Calculated properties

GGA-PBE predicts that TaNb2C3 (P-3m1) has a density of 9.906 g/cc, an average nearest-neighbor distance ⟨d_NN⟩ of 2.234 angstrom, a unit-cell edge length a of 3.168 angstrom, a c of 7.768 angstrom and an avg. NN distance at the C site (6 neighbors) of 2.241 angstrom.
GGA-PBEsol predicts that Ru₂CeSi₂ (I4/mmm) ((001)-plane biaxial strain: -1.5%, cell clamped out of plane) has a DOS within ~0.2 eV of E_F of 1.101 states/eV per atom, a strain energy of 10.40 meV atom⁻¹ and a mean biaxial stress (tension positive) of -6.607 GPa.
GGA-PBEsol gives beta-yttrium disilicate ((100)-plane biaxial strain: -2%) a strain energy of 6.181 meV atom⁻¹ and a mean biaxial stress (tension positive) of -3.740 GPa.
DFT-LDA predicts that Co2PtPdSi4 (Pm) has an E_form of -0.68 eV atom⁻¹.
GGA-PBEsol predicts that Cd₂AgAu (Pmm2) has a unit-cell edge length a of 3.135 angstrom, a unit-cell parameter b of 4.751 angstrom, a c of 4.875 angstrom, a density of 12.11 g/cc and an average nearest-neighbor distance ⟨d_NN⟩ of 2.874 angstrom.
rSCAN gives VLuS₄ (I4₁/amd) an electron effective mass of 0.60 m_e.
GGA-PBE predicts that Ta2NbSi6 (C222) has a volume per atom of 14.6 A^3/atom.
When BiNiAsO5 (P-1) is measured, the volume is 12.98 Å³/atom (diffraction). PBE+U predicts that BiNiAsO₅ (P-1) has a volume per atom of 13.7 A^3/atom.
SCAN predicts that Al₂BiScO₆ (R3) has an electron effective mass of 0.83 m_e.
SevenNet-l3i5 (machine-learned potential) predicts that silver tungstate (Fd-3m) has a single-crystal elastic constant C11 of 63.38 GPa, a single-crystal elastic constant C12 of 63.74 GPa and a single-crystal elastic constant C44 of 6.86 GPa.
GGA-PBE predicts that AlCuCoRh (F-43m) has an E_form of -0.30 eV atom⁻¹.
GGA-PBEsol gives AlIn₆As₅Sb₂ (Cm) (-1% [010] uniaxial strain) a volume per atom of 29.0 A^3/atom.
GGA-PBEsol predicts that V₂Ni (Fm-3m) has a volume per atom of 14.0 A^3/atom.
r²SCAN+SOC predicts that InGaAsBi (R3m) has an incompressibility of 47 GPa.
r2SCAN meta-GGA predicts that ordered Mg₀.₄Cd₀.₂Zn₀.₄S (Imm2) has a calculated electronic band gap of 2.66 eV.
GGA-PBEsol predicts that Sn₃HfO₈ (R-3m) has an electron effective mass of 0.22 m_e.